Simulation summary

B1 calcium sulfide; BLYP; average volume per atom 24 A^3/atom; vs experiment: volume 23.03 Å³/atom (diffraction)
WAl4 (Cm); GGA-PBEsol; formation enthalpy -0.1 eV/atom
CsCl-type cesium iodide (Pm-3m); r²SCANh; formation enthalpy -1.8 eV/atom; vs experiment: formation enthalpy -336.7 kJ/mol (B2, 298 K)
CaTa4O11 (P6322); PBE0; length of lattice vector a 6.213 Å; lattice parameter c 12.270 Å; vs experiment: a = 6.23, c = 12.22 Å (calciotantite)
Pb3O4 (P42/mbc); B3LYP; average volume per atom 20 A^3/atom; vs experiment: volume 18.20 Å³/atom (293 K, diffraction)
grossular (Al2Ca3Si3O12); PET-MAD, Reuss's bound at 300 K, on a structure that the potential relaxed and DFT didn't; bulk elastic modulus 153 GPa; vs experiment: bulk modulus 168.4 GPa (grossular, garnet, single crystal, 298 K, adiabatic, 99 mol% grossular)
InI (Cmcm), on the r2SCAN+rVV10 structure; r²SCAN with spin-orbit coupling (remark: by independent particles and with the shift to HSE06's gap, at long wavelengths); refractive index (RI) 3.01; optical anisotropy Δn 0.241
orthorhombic bismuth niobate; HSE; electronic contribution to the dielectric constant 5.06